Simulation summary

- AlB3As4 (P-43m), -4.5% biaxial strain parallel to (001): RPBE+D3 average volume per atom 15.2 A^3/atom
- HfTaC2 (Cm), -2% biaxial strain parallel to (001): DFT-PBE average volume per atom 11.5 A^3/atom
- Li2NiP2O7 (Imma): PBE+U average volume per atom 12.3 A^3/atom
- FeAu2Ni (P4/mmm): EAM (force field) (remark: not the ground state) average volume per atom 14.1 A^3/atom
- TaNbO5 (Pmn21), +3% biaxial strain parallel to (001): DFT (LDA) average volume per atom 14.1 A^3/atom
- TiWO5 (Pm), +1% biaxial strain parallel to (001): PET-OMat-S (machine-learned potential) average volume per atom 12.6 A^3/atom
- NaLiS2 (P63/mmc), +3% biaxial strain in the (0001) plane: WC average volume per atom 20.3 A^3/atom
- orthorhombic LaTaO4, +1.2% biaxial strain parallel to (001): DFT-PBEsol average volume per atom 13.7 A^3/atom; vs experiment: unstrained LaTaO4 (Cmc21): volume = 13.72 Å³/atom (diffraction)